DFT results

tetragonal Ti-Cu-Zn compound Ti₃Cu₂Zn (P4/mmm) / DFT-LDA / theoretical band gap 0.00 eV
Hf2ZnN (P63/mmc), at 6 GPa / HSE06 hybrid DFT / volume 15.2 Å³/atom
monoclinic GaCl₂I (C2/m), P = 6 GPa / rVV10 (remark: doubtful: it relaxed to a cell whose proportions differ from the given one's by over 8%) / lowest optical phonon at the zone centre (negative if imaginary) -31.78 cm⁻¹
rhombohedral tin selenide (Sn₂Se₃) (R-3m) / optB88-vdW / elastic constant C33 39.17 GPa / elastic constant C44 3.76 GPa / Poisson's ratio (Hill average) 0.378
SrZrO3 (C2/m) / SevenNet-0 (machine-learned potential) / volume 15.9 Å³/atom; vs lab value: SrZrO3 (Pnma): volume 13.79 Å³/atom (diffraction)
HfTi3Si2C6 (P3m1), +0.75% biaxial strain in the (0001) plane / DFT (PBEsol) (remark: without LO-TO splitting) / highest zone-center phonon frequency 787 cm-1
trigonal ordered Zn₀.₅Hg₀.₅Te (P3m1) / SevenNet-l3i5+D3(BJ) (machine-learned potential) / formation energy -0.23 eV/atom
cubic gallium niobium oxide (GaNbO₄) (F-43m) / BEEF-vdW / Poisson's ratio (Hill average) 0.413 / longitudinal speed of sound in a polycrystal 6.581 km/s / transverse speed of sound in a polycrystal 2.535 km/s / elastic Debye temperature 290.2 K
B31 NiSi / DFT (PBEsol) / density of states within about 0.4 eV of the Fermi level 0.270 states/eV per atom
TiAg5 (P4/mmm), on the lattice of ZrAg5 / HISS / net magnetic moment 0.27 μB/atom
ScC3O6H3 (R3m), on the lattice of YC3O6H3 / DFT (PBEsol) (remark: without LO-TO splitting) / highest zone-center phonon frequency 2932 cm-1
In5N2P3 (R3m) / r2SCAN meta-GGA (remark: without LO-TO splitting) / highest zone-center phonon frequency 533 cm-1